First-principles data

Within HSE06@PBE, InAl3O6 [R3] (+2% biaxial strain in the (0001) plane, other dimensions held) is found to have a calculated minimum direct energy gap of 5.151 eV.
Within HSE06@PBE, BaAl$_{2}$HfO$_{6}$ [P4/mmm, tetragonal] is found to have a calculated minimum direct energy gap of 4.369 eV.
Within GW (G0W0 from PBE), 4H-SiC [P6$_{3}$mc, hexagonal] (at 3 GPa) is found to have a calculated minimum direct energy gap of 4.304 eV. Experiment gives SiC (cubic, F-43m) at ambient pressure a smallest direct gap of 6.0 eV (300 K).
Within GLLB-SC, PbCdS$_{2}$ [P3m1, trigonal] is found to have a calculated minimum direct energy gap of 3.110 eV.
Within PBEsol0, Pb$_{3}$HgSeTe$_{3}$ [R3m, rhombohedral] is found to have a calculated minimum direct energy gap of 1.928 eV.
Within GGA-PBEsol, Lu$_{2}$AsPO$_{8}$ [I-4m2, tetragonal] is found to have a calculated minimum direct energy gap of 4.188 eV.
Within optB88-vdW, tetragonal BaTiO$_{3}$ (at 8 GPa) is found to have a calculated minimum direct energy gap of 2.126 eV. In the lab, BaTiO3 (tetragonal, P4mm) at ambient pressure shows a smallest direct gap of 3.05 eV (single crystal, 298 K, from k^2 extrapolation, optical absorption edge).
LiBeP [P4/nmm, tetragonal] was studied in GW (G0W0 from LDA), where its calculated minimum direct energy gap equals 2.551 eV.
A two-dimensional crystal of ordered ZrSe$_{1.5}$S$_{0.5}$ (ε$_{biax}$ = +1.5% in plane) was studied in DFT-LDA, where its calculated minimum direct energy gap equals 0.592 eV.
cubic SrTiO3 [Pm-3m] was studied in GGA-PBE, where its calculated minimum direct energy gap equals 2.188 eV. As measured, SrTiO3 (Pm-3m) has a smallest direct gap of 3.74 eV (photoelectrolysis quantum efficiency).
ordered Hf$_{0.5}$Ti$_{0.5}$SiO$_{4}$ [I-4m2, tetragonal] (keeping the HfZrSi$_{2}$O$_{8}$ lattice) was studied in GGA-PBEsol, where its calculated minimum direct energy gap equals 2.491 eV.
Within HSE06@PBE, NaLi2S3 [Amm2] is found to have a calculated minimum direct energy gap of 2.642 eV.
Within PBE+D3, ordered Ge$_{1.5}$Si$_{1.5}$N$_{4}$ [P-6, hexagonal] (-1.5% (0001) biaxial strain) is found to have a calculated minimum direct energy gap of 3.652 eV.
ordered Mg$_{0.5}$Zn$_{0.5}$HfO$_{3}$ [R3, rhombohedral] (+1% (11-20) biaxial strain) was studied in HSE06@PBE, where its calculated minimum direct energy gap equals 5.977 eV.
Within GGA-PBE, Ca$_{2}$SnO$_{4}$ [Pbam, orthorhombic] (keeping the Ca$_{2}$PbO$_{4}$ lattice) is found to have a calculated minimum direct energy gap of 2.375 eV. Measurements on unstrained Ca2SnO4 (Pbam) find a band gap of 5.05 eV.
wurtzite ZnTe [P6$_{3}$mc, hexagonal] was studied in GW (G0W0 from PBE), where its calculated minimum direct energy gap equals 2.088 eV. Experimentally, ZnTe (P63mc) has a band gap of 2.3 eV (nanostructure, micro-photoluminescence of single nanowires at room temperature).